VO<sub>2</sub> (vanadium(IV) oxide) in C2/c, No. 15
functional: r2SCAN+U
remark: the magnetic order is undecided
largest atomic moment: 1.50 μB
magnetisation: 0.33 T
lead of parallel spins over the best other order: 0.9 meV per magnetic atom

Ru3O8 in P21/c
functional: r2SCAN
largest atomic moment: 0.74 μB
magnetisation: 0.00 T

TiC<sub>30</sub>Sb<sub>3</sub>Te<sub>6</sub> in P3, No. 143
functional: r2SCAN
remark: the magnetic order is undecided
largest atomic moment: 0.96 μB
magnetisation: 0.02 T
size of the spin polarisation at Fermi level: 39 %
lead of parallel spins over the best other order: 2 meV per magnetic atom

NiHfB<sub>2</sub>O<sub>6</sub> in R-3, No. 148
functional: r2SCAN+U
largest atomic moment: 1.74 μB
magnetisation: 0.00 T
lead of parallel spins over the best other order: -1 meV per magnetic atom

FeCo5Pd2N2 in I4/mmm
functional: r2SCAN
largest atomic moment: 2.90 μB
magnetisation: 1.32 T
size of the spin polarisation at Fermi level: 83 %
lead of parallel spins over the best other order: 83 meV per magnetic atom

intermetallic ThMn<sub>4</sub>Al<sub>8</sub> in I4/mmm, No. 139
functional: r2SCAN
largest atomic moment: 2.94 μB
magnetisation: 0.00 T
size of the spin polarisation at Fermi level: 0.00 %
lead of parallel spins over the best other order: -8 meV per magnetic atom

Sc<sub>3</sub>Ge (scandium germanide) in P6<sub>3</sub>/mmc, No. 194
functional: r2SCAN
largest atomic moment: 0.55 μB
magnetisation: 0.33 T
size of the spin polarisation at Fermi level: 34 %
lead of parallel spins over the best other order: 22 meV per magnetic atom

MnIrGe in P63/mmc
functional: r2SCAN+rVV10
largest atomic moment: 3.80 μB
magnetisation: 0.00 T
size of the spin polarisation at Fermi level: 0.00 %
lead of parallel spins over the best other order: -12 meV per magnetic atom

AgFeS2 in I-42d
functional: r2SCAN
largest atomic moment: 3.39 μB
magnetisation: 0.00 T
lead of parallel spins over the best other order: -483.7 meV per magnetic atom

intermetallic Cr<sub>2</sub>Bi<sub>3</sub> in P2<sub>1</sub>/c, No. 14
functional: r2SCAN+rVV10
largest atomic moment: 3.31 μB
magnetisation: 0.01 T
size of the spin polarisation at Fermi level: 12 %

ScW<sub>2</sub>CoB<sub>3</sub> (scandium tungsten cobalt boride) in Cmcm, No. 63
functional: r2SCAN
remark: the magnetic order is undecided
largest atomic moment: 0.23 μB
magnetisation: 0.00 T
size of the spin polarisation at Fermi level: 0.00 %
lead of parallel spins over the best other order: -1 meV per magnetic atom

Co<sub>4</sub>PdS<sub>5</sub> (cobalt palladium sulfide) in P4<sub>2</sub>/mmc, No. 131
functional: r2SCAN
largest atomic moment: 2.15 μB
magnetisation: 0.00 T
lead of parallel spins over the best other order: -193.8 meV per magnetic atom

BaLaCu<sub>2</sub>O<sub>4</sub> (barium lanthanum copper oxide) in Pmma, No. 51
functional: PBE0
largest atomic moment: 0.68 μB
magnetisation: 0.00 T
lead of parallel spins over the best other order: -188 meV per magnetic atom

MoRe7Fe4 in R3m
functional: r2SCAN
largest atomic moment: 2.69 μB
magnetisation: 0.00 T
size of the spin polarisation at Fermi level: 0.00 %
lead of parallel spins over the best other order: -68 meV per magnetic atom

intermetallic Ti<sub>7</sub>Mn<sub>8</sub>Sn<sub>5</sub> in Cmcm, No. 63
functional: r2SCAN
largest atomic moment: 3.81 μB
magnetisation: 0.07 T
size of the spin polarisation at Fermi level: 11 %
lead of parallel spins over the best other order: -28 meV per magnetic atom

Ni3PdSb3 in R-3m
functional: r2SCAN+rVV10
largest atomic moment: 0.75 μB
size of the spin polarisation at Fermi level: 16 %

Sr<sub>2</sub>YMnO<sub>5</sub> (strontium yttrium manganese oxide) in P2<sub>1</sub>/m, No. 11
functional: r2SCAN+U
largest atomic moment: 3.17 μB
magnetisation: 0.00 T
lead of parallel spins over the best other order: -13 meV per magnetic atom

intermetallic Co<sub>4</sub>Be<sub>3</sub>Ga<sub>2</sub> in P4/mmm, No. 123
functional: r2SCAN
remark: the magnetic order is undecided
largest atomic moment: 0.82 μB
magnetisation: 0.00 T
size of the spin polarisation at Fermi level: 0.00 %

intermetallic Fe<sub>3</sub>CuAl<sub>4</sub> in I4/mmm, No. 139
functional: r2SCAN
largest atomic moment: 2.14 μB
magnetisation: 0.23 T
size of the spin polarisation at Fermi level: 22 %
lead of parallel spins over the best other order: -158.4 meV per magnetic atom

AgNiFeSnO5 in Pmn21
functional: r2SCAN+U
largest atomic moment: 3.72 μB
magnetisation: 0.00 T
lead of parallel spins over the best other order: -152 meV per magnetic atom

intermetallic Mn<sub>3</sub>Pb in Cmcm, No. 63
functional: r2SCAN
largest atomic moment: 4.04 μB
magnetisation: 0.66 T
size of the spin polarisation at Fermi level: 8 %
lead of parallel spins over the best other order: -35 meV per magnetic atom

Sr<sub>2</sub>CrOsO<sub>6</sub> (strontium chromium osmium oxide) in P4/mcc, No. 124
functional: r2SCAN+U
largest atomic moment: 2.30 μB
magnetisation: 0.00 T
lead of parallel spins over the best other order: -244 meV per magnetic atom
experimental value: Sr2CrOsO6 (R-3): ordered moment = 2.03 μB (for Cr, give or take 0.3, at 2 K, by neutron diffraction, on a powder); Sr2CrOsO6 (R-3): saturation moment per atom = 0.022 μB (polycrystal, 4.5 K, vibrating-sample magnetometry up to 35 T)

HfTi<sub>7</sub>MnB<sub>18</sub> (hafnium titanium manganese boride) in P6mm, No. 183
functional: r2SCAN
remark: the magnetic order is undecided
largest atomic moment: 2.85 μB
magnetisation: 0.14 T
size of the spin polarisation at Fermi level: 21 %
lead of parallel spins over the best other order: 2 meV per magnetic atom

triclinic Ag₂ScRuO₅ in P1̄
functional: r2SCAN
largest atomic moment: 1.41 μB
magnetisation: 0.00 T
lead of parallel spins over the best other order: -58 meV per magnetic atom

MnCrAsF in P2/m, No. 10
functional: r2SCAN+rVV10
largest atomic moment: 4.29 μB
magnetisation: 0.06 T
size of the spin polarisation at Fermi level: 2 %
lead of parallel spins over the best other order: -174 meV per magnetic atom

Cu<sub>2</sub>SeO<sub>6</sub> in P-1, No. 2
functional: r2SCAN+rVV10
largest atomic moment: 0.65 μB
magnetisation: 0.00 T
lead of parallel spins over the best other order: -21 meV per magnetic atom

Mn<sub>2</sub>GeO<sub>4</sub> (manganese(II) orthogermanate) in I-42d, No. 122
functional: r2SCAN
largest atomic moment: 3.99 μB
magnetisation: 0.00 T
lead of parallel spins over the best other order: -79 meV per magnetic atom

Ru2P2Se in Pnma
functional: r2SCAN+rVV10
largest atomic moment: 0.37 μB
magnetisation: 0.00 T
size of the spin polarisation at Fermi level: 0.00 %
lead of parallel spins over the best other order: -7 meV per magnetic atom

YMnO<sub>3</sub> (yttrium manganate) in P6<sub>3</sub>cm, No. 185
functional: r2SCAN+U
remark: the magnetic order is undecided
largest atomic moment: 3.27 μB
magnetisation: 0.25 T
lead of parallel spins over the best other order: -15 meV per magnetic atom
experimental value: ordered moment = 3.3 μB (for Mn, 10 K, neutron powder diffraction); YMnO3 (hexagonal, P63cm): saturation moment per atom = 0.04 μB (in a saturating field, average per Mn over oxygen-deficient strained film on Al2O3 with coexisting ferromagnetic and antiferromagnetic regions, SQUID magnetometry)

CrNbRuSe<sub>6</sub> (chromium niobium ruthenium selenide) in P-1, No. 2
functional: r2SCAN+rVV10
largest atomic moment: 2.65 μB
magnetisation: 0.00 T
size of the spin polarisation at Fermi level: 0.00 %
lead of parallel spins over the best other order: -5 meV per magnetic atom

CaMnAs (calcium manganese arsenide) in P4/nmm, No. 129
functional: r2SCAN
remark: the magnetic order is undecided
largest atomic moment: 3.97 μB
magnetisation: 0.75 T
size of the spin polarisation at Fermi level: 98 %

cattierite (cobalt disulphide)
functional: r2SCAN+rVV10
largest atomic moment: 1.04 μB
magnetisation: 0.28 T
size of the spin polarisation at Fermi level: 100 %
lead of parallel spins over the best other order: 73 meV per magnetic atom
experimental value: ordered moment = 0.85 μB (for Co, neutron diffraction), saturation moment per atom = 0.3 μB (pyrite)